Crystal  Space group  System  Method  Remark  Result  experiment
Ni5PtCo3Fe3  Pm  -  PET-OMat-S (machine-learned potential)  -  Voigt–Reuss–Hill shear modulus 90.08 GPa; VRH Young's modulus 230.8 GPa; Hill-averaged Poisson ratio 0.281; longitudinal sound speed in the polycrystalline material 5.430 km s⁻¹; speed of sound (shear waves, polycrystal) 2.997 km s⁻¹; θ_D from elastic constants 440.6 K  -
CsCl-type cesium auride  Pm-3m  ε_[110] = -2%, uniaxial  PET-OMAD-S (machine-learned potential)  -  energy difference ΔE with respect to the unstrained lattice 1.034 meV/atom; σ_uniaxial (tensile > 0) -0.453 GPa  -
Ti2HfSi3  Cmmm  at a pressure of 8 GPa  DFT-PBEsol  -  unit-cell parameter a 3.650 Å; b 4.180 Å; c lattice constant 11.26 Å; D_calc 6.930 g/cm³; mean nearest-neighbor separation 2.594 Å; distance from titanium to the closest atom in its first coordination shell 2.570 Å  -
Y2LuLaO6  P3m1  (0001) in-plane biaxial strain of -2.25%, no out-of-plane cell relaxation  HSE06@PBE  -  calculated E_g 5.91 eV  -
ordered In0.5Ga0.5P0.5As0.5  Pmm2  -  PW91  -  volume per atom 25.0 Å³ per atom  -
Al (aluminum)  Fm-3m  -  DFT (LDA)  -  DOS(E_F) 0.420 states/eV per atom; avg. Fermi velocity v_F 14.46 10⁵ m/s  -
Co3Fe4  R3  -  MEAM (force field)  -  Voigt–Reuss–Hill shear modulus 61.43 GPa; VRH Young's modulus 167.7 GPa; C11 321.6 GPa; C12 179.5 GPa; C13 130.5 GPa; C33 342.6 GPa  -
Ru2CrLi  Fm-3m  -  MACE-MPA-0 (machine-learned potential)  -  longitudinal sound speed in the polycrystalline material 5.354 km s⁻¹; speed of sound (shear waves, polycrystal) 2.790 km s⁻¹; θ_D from elastic constants 402.6 K  -
ordered Sn0.5Ge0.5Sb2Te4  Cm  ε_[001] = -2%, uniaxial  DFT-PBE  -  unit-cell parameter a 13.94 Å; b 6.163 Å; c lattice constant 12.20 Å; D_calc 5.923 g/cm³; mean nearest-neighbor separation 2.883 Å; distance from tin to the closest atom in its first coordination shell 2.906 Å  -
YGa2N3  P-3m1  -  rSCAN  -  calculated E_g 1.59 eV  -
MoTiSi4  Cmme  -  DFT-PBE  -  volume per atom 13.9 Å³ per atom  -
ZnSc2O4 spinel  -  -  rigid-ion Morse (force field)  -  softest optical mode frequency at q = 0 (negative if unstable) 177.5 1/cm  -
BiTi3  P6_3/mmc  -  DFT-PBEsol  -  volume per atom 18.0 Å³ per atom  -
fcc platinum  -  -  revPBE  -  DOS within ~0.2 eV of E_F 1.907 states/eV per atom; avg. Fermi velocity v_F 4.047 10⁵ m/s; Voigt–Reuss–Hill shear modulus 49.10 GPa; VRH Young's modulus 137.8 GPa; C11 291.9 GPa; C12 210.2 GPa  shear modulus = 61 GPa (fcc), Young's modulus = 173 GPa (fcc, 293 K), C11 = 347 GPa (fcc), C12 = 251 GPa (cubic, single crystal, 298 K)
ordered Mg0.5Zn0.5Cl2  -  two-dimensional structure  PBE+D3  -  electron affinity χ 3.05 eV  -
Cu5Pt  C2/m  ε_[001] = -0.5%, uniaxial  DFT-PBEsol  -  DOS within ~0.2 eV of E_F 0.325 states/eV per atom; energy difference ΔE with respect to the unstrained lattice 0.170 meV/atom; σ_uniaxial (tensile > 0) -0.774 GPa  -
rock-salt NaBr  Fm-3m  -  HSE03  -  calculated lowest direct bandgap 5.176 eV  band gap = 7.5 eV (NaCl structure)
Hg2PCl  R3m  -  DFT-PBE  -  DOS within ~0.2 eV of E_F 0.153 states/eV per atom; avg. Fermi velocity v_F 3.334 10⁵ m/s  -
ordered Cd0.5Zn0.5S  I-42d  -  DFT (LDA)  -  volume per atom 21.1 Å³ per atom  -
SnGe2Te3  P-3m1  +4.5% uniaxial strain along [11-20]  DFT-PBEsol  -  calculated E_g 0.00 eV  -
matlockite (PbFCl)  P4/nmm  -2.25% biaxial strain in the (001) plane  DFT (LDA)  -  softest optical mode frequency at q = 0 (negative if unstable) 56.97 1/cm  -
HgSnSeTe  Pmm2  ε_[001] = -2%, uniaxial  DFT (r2SCAN)  -  calculated E_g 0.00 eV  -
SI  Aea2  with the lattice vectors of SBr  rev-vdW-DF2  -  electron effective mass m* 0.49 m₀  -
zircon-type hafnium silicate  -  strained +1.5% in shear between [110] and [001]  HSE06@PBE  -  calculated E_g 7.46 eV  unstrained HfSiO4 (amorphous): band gap = 6.0 eV
KCu2NbSe4  Ama2  -  DFT-PBE  -  unit-cell parameter a 7.836 Å; b 19.32 Å; c lattice constant 5.733 Å; D_calc 4.399 g/cm³; mean nearest-neighbor separation 2.571 Å; distance from niobium to the closest atom in its first coordination shell 2.423 Å  a = 7.645, b = 18.791, c = 5.663 Å (diffraction, on the paper's own axes)
ordered HgSe0.4Te0.6  C2  +1.5% biaxial strain parallel to (001)  DFT-PBE  -  unit-cell parameter a 14.74 Å; b 6.611 Å; c lattice constant 10.35 Å; D_calc 7.368 g/cm³; mean nearest-neighbor separation 2.778 Å; distance from mercury to the closest atom in its first coordination shell 2.729 Å  -
glaserite-type K1.5Na0.5SeO4  P-3m1  uniaxially strained by +3% along [1-100], zero transverse strain  DFT (LDA)  -  electron effective mass m* 0.53 m₀  -
NiCu5Ti4  P4/mmm  -  MACE-MPA-0 (machine-learned potential)  -  C11 132.9 GPa; C12 138.0 GPa; C13 116.5 GPa; C33 131.6 GPa; C44 67.49 GPa  -
Mg3Al2O6  R3m  -  PBE+D3  doubtful  directionally averaged hole effective mass (harmonic mean) 3.040 m₀  -
TiScY2O6  I4/m  -  MACE-MPA-0 (machine-learned potential)  -  formation energy per atom -3.39 eV atom⁻¹  -
Ti2PtNiSi4  Pm  -  PET-OMat-S (machine-learned potential)  -  Voigt–Reuss–Hill shear modulus 49.13 GPa; VRH Young's modulus 131.5 GPa; Hill-averaged Poisson ratio 0.339; longitudinal sound speed in the polycrystalline material 5.527 km s⁻¹; speed of sound (shear waves, polycrystal) 2.731 km s⁻¹; θ_D from elastic constants 373.8 K  -
SnGe2Si3N8  Pm  +1% uniaxial strain along [001]  DFT-PBE  without LO-TO splitting  highest Γ-point phonon frequency 1007 1/cm  -